Computed values

We ran DFT-PBE on cubic ZrPbO₃ and found that its Poisson's ratio ν_H in the Hill approximation is 0.283, its polycrystalline P-wave velocity is 5.806 km s⁻¹, its transverse sound velocity v_t of the polycrystalline aggregate is 3.193 km s⁻¹ and its Debye temperature from elastic constants is 432.9 K. When CsTlF₃ (cesium thallium fluoride) (#221) is calculated with DFT-PBE, the Poisson's ratio ν_H in the Hill approximation is 0.333, the polycrystalline P-wave velocity is 3.243 km s⁻¹, the transverse sound velocity v_t of the polycrystalline aggregate is 1.622 km s⁻¹ and the Debye temperature from elastic constants is 193.3 K. Experiment gives unstrained InSb (sphalerite, F-43m) a Poisson's ratio of 0.27. Experiment gives unstrained InSb (zincblende, F-43m) a Debye temperature of 203 K (300 K). When InSb (indium antimonide) (with the lattice vectors of GaSb) is calculated with DFT-PBE, the Poisson's ratio ν_H in the Hill approximation is 0.402, the polycrystalline P-wave velocity is 4.165 km s⁻¹, the transverse sound velocity v_t of the polycrystalline aggregate is 1.689 km s⁻¹ and the Debye temperature from elastic constants is 182.1 K. We ran DFT-PBEsol on TiSiO₄ (#216) and found that its Poisson's ratio ν_H in the Hill approximation is 0.397, its polycrystalline P-wave velocity is 8.970 km s⁻¹, its transverse sound velocity v_t of the polycrystalline aggregate is 3.707 km s⁻¹ and its Debye temperature from elastic constants is 455.8 K. When ordered Sn₀.₅Si₀.₅O₂ (#216) is calculated with DFT-PBEsol, the Poisson's ratio ν_H in the Hill approximation is 0.405, the polycrystalline P-wave velocity is 7.305 km s⁻¹, the transverse sound velocity v_t of the polycrystalline aggregate is 2.920 km s⁻¹ and the Debye temperature from elastic constants is 349.2 K. Experimentally, Ag (Fm-3m) has a Poisson's ratio of 0.367 (fcc), a longitudinal speed of sound of 3650 m/s, or 3.65 km/s (298 K), a transverse speed of sound of 1.61 km/s (polycrystal, 295 K) and a Debye temperature of 225 K (bulk). When Ag is calculated with DFT-PBE, the Poisson's ratio ν_H in the Hill approximation is 0.362, the polycrystalline P-wave velocity is 3.578 km s⁻¹, the transverse sound velocity v_t of the polycrystalline aggregate is 1.666 km s⁻¹ and the Debye temperature from elastic constants is 213.9 K. When RbAlO2 (Fd-3m) is calculated with WC, the Poisson's ratio ν_H in the Hill approximation is 0.312, the polycrystalline P-wave velocity is 6.375 km s⁻¹, the transverse sound velocity v_t of the polycrystalline aggregate is 3.329 km s⁻¹ and the Debye temperature from elastic constants is 437.0 K. When CsRbPtI₆ (cesium rubidium platinum iodide) (#216) is calculated with DFT-PBEsol, the Poisson's ratio ν_H in the Hill approximation is 0.284, the polycrystalline P-wave velocity is 1.894 km s⁻¹, the transverse sound velocity v_t of the polycrystalline aggregate is 1.040 km s⁻¹ and the Debye temperature from elastic constants is 101.6 K.